Simulation summary

As measured, NiCr2O4 (Fddd) has an ordered moment of 1.83 μB (for Ni, 2 K, neutron powder diffraction).
Q: What does PBEsol give for NiCr2O4 (space group Fd-3m)?
A: The DOS within ~0.4 eV of EF is 0.510 states/eV per atom, the spin polarization P close to the Fermi level is 97.03 % and the highest spin magnetic moment among all atomic sites is 2.635 μ_B.